First-principles data

With r2SCAN+U, we obtain for uranium(IV) oxide (Fm-3m, cubic) a unit-cell parameter a of 5.486 angstrom. Experimentally, it has a = 5.471 Å (fluorite). Calculations on Nb₅Ga₃ (I4/mcm, tetragonal) with HSE06 yield a unit-cell parameter a of 10.298 angstrom and a unit cell dimension c of 5.043 angstrom. When Nb5Ga3 (I4/mcm) is measured, a = 10.301, c = 5.06 Å (diffraction structure refinement). With AM05, we obtain for zinc aluminate spinel (Fd-3m, cubic) a unit-cell parameter a of 8.099 angstrom. Experiment gives ZnAl2O4 (Fd-3m) a = 8.078 Å (cubic). Calculations on cubic barium tin oxide (Pm-3m, cubic) with vdW-DF-cx yield a unit-cell parameter a of 4.128 angstrom. Experimentally, BaSnO3 (Pm-3m) has a = 4.108 Å (cubic perovskite). With MS2, we obtain for clinopyroxene calcium magnesium disilicate a unit-cell parameter a of 9.759 angstrom, a cell length b of 8.901 angstrom, a unit cell dimension c of 5.249 angstrom and a unit cell parameter beta of 105.98 °. As measured, CaMgSi2O6 (C2/c) has a = 9.743, b = 8.923, c = 5.251 Å (on the paper's own axes). Calculations on wurtzite-stannite copper cadmium germanium sulfide with rev-vdW-DF2 yield a unit-cell parameter a of 7.722 angstrom, a cell length b of 6.562 angstrom and a unit cell dimension c of 6.320 angstrom. In the lab, it shows a = 7.702, b = 6.549, c = 6.293 Å (orthorhombic wurtzite-like, diffraction, on the paper's own axes). Calculations on ytterbium vanadate (I4₁/amd, tetragonal) with optB88-vdW yield a unit-cell parameter a of 7.094 angstrom and a unit cell dimension c of 6.281 angstrom. Experiment gives YbVO4 (I41/amd) a = 7.04, c = 6.23 Å (diffraction). Calculations on Sn₄As₃ (R-3m, rhombohedral) with BEEF-vdW yield a unit-cell parameter a of 4.189 angstrom and a unit cell dimension c of 37.699 angstrom. When it is measured, a = 4.09, c = 36.06 Å (laitakarite type).